How well do first-principles methods describe Cs3Fe2F9 (P63/mmc)?

Lattice constant a
- calculated, PBE+U: 6.445 Å
- lab: 6.347 Å (diffraction)
- lab: 6.345 Å (Cs3Fe2F9 type)

Volume
- calculated, PBE+U: 19.66 Å³/atom
- calculated, r²SCAN+U: 18.35 Å³/atom
- lab: 18.45 Å³/atom (diffraction)

Lattice constant c
- calculated, PBE+U: 15.3 Å
- lab: 14.805 Å (diffraction)
- lab: 14.82 Å (Cs3Fe2F9 type)